1. Sr₂HfTiO₆ (space group P4/m), +0.75% (001) biaxial strain: MACE-MPA-0 (machine-learned potential) cell volume per atom 13 Å3/atom
2. TaGe (space group F4̄3m): LAK cell volume per atom 26 Å3/atom
3. Li₂PdSe₂ (space group Immm): DFT-PBE cell volume per atom 22 Å3/atom
4. TaNbN₂ (space group P6̄m2), external pressure of 12 GPa: PET-MAD-S 1.6 (machine-learned potential) cell volume per atom 10 Å3/atom
5. Cs2PbCdCl6 (space group P4/mmm): PET-MAD-S 1.6+D3(BJ) (machine-learned potential) cell volume per atom 32 Å3/atom
6. FePdSi₄ (space group R3̄m), -1.5% (0001) biaxial strain: PET-OMAD-S (machine-learned potential) cell volume per atom 14 Å3/atom
7. NiInSn (space group Cm): DFT (LDA) cell volume per atom 19 Å3/atom
8. wurtzite indium nitride: DFT-PBEsol cell volume per atom 15 Å3/atom [lab value: volume = 15.39 Å³/atom (diffraction)]
9. Ce₃ZrO₈ (space group C2/m): PET-OMat-S (machine-learned potential) cell volume per atom 13 Å3/atom
10. Sc2AlN3 (space group I4/mmm), +2% uniaxial strain along [110]: DFT-r2SCAN cell volume per atom 11 Å3/atom
11. W₂MoN₃ (space group Immm): DFT-PBE cell volume per atom 10 Å3/atom
12. GaI3O9 (space group P63), +3.6% biaxial strain in the (0001) plane: CHGNet 0.3.0 (machine-learned potential) cell volume per atom 16 Å3/atom [lab value: unstrained GaI3O9 (P63): volume = 14.56 Å³/atom (290 K, diffraction)]